At the PBEsol level, hexagonal LiO [P63/mmc] (-4.5% biaxial strain in the (10-10) plane, other dimensions held) shows a mean electron effective mass of 1.00 electron masses.
According to r2SCAN, a freestanding sheet of Sb2Te3 has an ionization potential of 4.98 eV.
According to r2SCAN, ZrNCl [P4/nmm] has a formation energy of -1.95 eV per atom.
According to HSE06, Ru3CuPtNi7 [Pmmm] has a formation energy of 0.35 eV per atom.
At the HSE06+BSE level, C4H12F4O2Se2Sn2 [P-1, no. 2] (uniaxially strained by +1.2% along [100]) shows a binding energy of the lowest direct exciton of 1.673 eV, an energy of the lowest bright exciton of 3.384 eV and a refractive index at 589 nm with excitons of 1.922.
According to EAM (force field), ZrAgAl [Imma, no. 74] has a shear modulus (Hill average) of 34.90 GPa, a Young's modulus (Hill average) of 95.46 GPa, a Poisson's ratio (Hill average) of 0.367, a longitudinal speed of sound in a polycrystal of 4.976 km/s, a transverse speed of sound in a polycrystal of 2.278 km/s and an elastic Debye temperature of 288.5 K.
At the r2SCAN level, Pt2Ge [P63/mmc, no. 194] shows a volume of 15.7 Å³ per atom.
According to PBEsol, Rb2Sb2OSe3 [P1, no. 1] has a calculated band gap of 1.87 eV.
According to r2SCAN, CsFe2Bi2 [I4/mmm] has a lowest optical phonon at the zone centre (negative if imaginary) of 49.85 cm⁻¹.
At the r2SCAN level, RbCuInF6 [P312, no. 149] shows a lattice constant a of 5.503 Å, a lattice constant c of 6.028 Å, a density of 3.969 g/cm³ and a mean distance to the nearest neighbour of 2.124 Å.
According to PBEsol, Mn2Hf2CSi2 [I4/mmm, no. 139] (non-spin-polarized) has a density of states within about 0.4 eV of the Fermi level of 0.873 states/eV per atom and an energy relative to the ferromagnetic start of 48.75 meV per Mn atom.
According to LDA, V3NiS6 [R-3, no. 148] has a density of states within about 0.2 eV of the Fermi level of 0.851 states/eV per atom, a spin polarisation near the Fermi level of 54.18 % and a largest spin moment on one atom of 1.030 μB.
At the r2SCAN level, ordered Sc0.2Al0.8N [Immm, no. 71] (-3.6% (001) biaxial strain) shows a mean electron effective mass of 0.49 electron masses.
At the PBEsol level, NbMoCu3Al3 [Pmm2, no. 25] (uniaxially strained by -1.2% along [001]) shows a volume of 14.0 Å³ per atom.
At the TASK level, CaPdO3 [P63mc, no. 186] (remark: doubtful) shows a mean electron effective mass of 4.54 electron masses.
In the lab, unstrained SiO2 (phase not stated) shows a band gap of 9.0 eV (300 K). At the HSE06 level, SiO2 [Ia-3d, no. 230] (+1.5% (111) biaxial strain) shows a calculated band gap of 7.34 eV.
At the r2SCAN level, Hf4Mo3 [R-3m, no. 166] shows a density of states within about 0.2 eV of the Fermi level of 1.148 states/eV per atom, a shear modulus (Hill average) of 32.63 GPa, a Young's modulus (Hill average) of 91.03 GPa, an elastic constant C11 of 206.7 GPa, an elastic constant C12 of 166.0 GPa and an elastic constant C13 of 109.4 GPa.
At the PBEsol level, Co6HfGe4 [P-6m2, no. 187] shows a formation energy of -0.38 eV per atom.
At the SCAN0 level, BaOsGeO6 [P312, no. 149] (applied [1-100]–[11-20] shear of +1.2%) shows a calculated smallest direct gap of 2.682 eV.
At the PET-OMat-S (machine-learned potential) level, Pt7Pd2 [P-31m] shows an elastic constant C44 of 34.64 GPa, a Poisson's ratio (Hill average) of 0.416, a longitudinal speed of sound in a polycrystal of 3.869 km/s, a transverse speed of sound in a polycrystal of 1.468 km/s and an elastic Debye temperature of 198.8 K.
According to rev-vdW-DF2, Sn3Pt2Se10 [P-3m1, no. 164] (-1% (0001) biaxial strain) has a density of states within about 0.4 eV of the Fermi level of 0.171 states/eV per atom, an energy relative to the unstrained cell of 1.993 meV/atom and a mean in-plane stress, positive in tension of -1.326 GPa.
At the PET-MAD-S 1.6 (machine-learned potential) level, HfTiCu [P4/nmm] (-1.5% biaxial strain in the (110) plane) shows an energy relative to the unstrained cell of 4.463 meV/atom and a mean in-plane stress, positive in tension of -2.872 GPa.
According to HSE06+D3(BJ), C4H4TlI3N2 [P-1] (-0.75% uniaxial strain along [010]) has a calculated band gap of 2.89 eV.
According to HSE06, Ag2HgSiSeTe3 [Cm, no. 8] has a calculated smallest direct gap of 0.836 eV.
At the r2SCAN-L level, VPd3 [Pm-3m, no. 221] (+1% (001) biaxial strain) shows a net magnetic moment of 0.35 μB per atom.
At the PBEsol level, LiCdAlTe3 [Cm, no. 8] shows a bulk modulus of 32 GPa.
According to SG4, Na2SiS3 [C2/m, no. 12] (remark: without LO-TO splitting) has a highest zone-center phonon frequency of 581 cm⁻¹.
According to r2SCAN+rVV10, SbMnSe5 [P21/m, no. 11] has a volume of 24.8 Å³ per atom.
At the PBEsol level, ScGeNO2 [I212121, no. 24] (using the ScHfNO2 cell parameters) shows a hole mass (harmonic mean over directions) of 1.321 m_e.
At the B1WC level, FeOBr [P2/c, no. 13] shows a largest spin moment on one atom of 3.983 μB.
According to r2SCAN, In6Ag2Ga [P-3m1, no. 164] (using the Mg6Ag2Ga cell parameters) has a mean distance to the nearest neighbour of 2.847 Å and a mean distance from the In site to its 14 nearest neighbours of 3.133 Å.
As measured, Co2B (I4/mcm) has an ordered moment of 0.8 μB (tetragonal CuAl2-type, for Co). According to HSE06, Co2B [I4/mcm, no. 140] has a density of states within about 0.2 eV of the Fermi level of 0.236 states/eV per atom, a spin polarisation near the Fermi level of -15.93 % and a largest spin moment on one atom of 1.675 μB.